rock-salt KCl (Fm-3m)
functional: HSEsol
calculated bandgap: 6.24 eV
measured: band gap 8.5 eV (NaCl type)

La2PtO4 (I4/mmm), at 2 GPa
functional: PBE+rVV10L
calculated bandgap: 0.00 eV

cubic ZrSrO3
functional: LDA
electron band mass: 0.47 m_e

CrVO4-type PVO4 (Cmcm), -1.2% uniaxial strain along [100]
functional: PBE
remark: not the ground state
longest V bond length in the first coordination shell: 2.105 Å
average Poisson strain: 0.489 %

InAl2N3 (Cmc21), +1.5% uniaxial strain along [001]
functional: r²SCAN
electron band mass: 0.25 m_e

Al2Mo (I4_1/amd)
functional: LDA
DOS within ~0.4 eV of EF: 0.796 states/eV per atom

Al2AsSb (C222), -1.5% uniaxial strain along [100]
functional: PBE
calculated Eg (direct): 1.196 eV

FePd3 (Pm-3m), on the lattice of Co3Fe
functional: SCAN
magnetization M: 1.10 Bohr magnetons per atom
measured: unstrained FePd3 (phase not stated): saturation moment per atom 1.09 μB (atomically ordered, extrapolated to 0 K and infinite field, magnetic induction)

Sn2Ni3Sb2 (C2/m)
functional: PET-OMat-S (machine-learned potential)
remark: without LO-TO splitting
maximum zone-center phonon frequency (no LO-TO splitting): 229 1/cm

ZrHfLaNaO6 (F-43m)
functional: PBE
calculated Eg (direct): 2.614 eV

Pb2SSe (R-3m), +1.5% uniaxial strain along [0001]
functional: PBE
cell volume per atom: 28.6 Å^3/atom

Si3N4 (Fd-3m), on the lattice of Ge3N4
functional: PET-OMat-S (machine-learned potential)
incompressibility: 112 GPa
measured: unstrained Si3N4 (P63/m): bulk modulus 270 GPa (equation of state)

WMoS2Se2 (P-6m2)
functional: LDA
electron band mass: 0.63 m_e

GaInS2 (P-6m2), -3.6% uniaxial strain along [0001]
functional: PET-OMAD-S+D3(BJ) (machine-learned potential)
E_strain: 4.753 meV atom⁻¹
tension-positive uniaxial stress: -2.030 GPa

AlGa2As3 (Imm2)
functional: GW (G0W0@PBE)
calculated Eg (direct): 1.459 eV

SnZn3 (I4/mmm)
functional: PBE+D3
DOS within ~0.2 eV of EF: 0.358 states/eV per atom
average Fermi velocity: 13.56 10⁵ m/s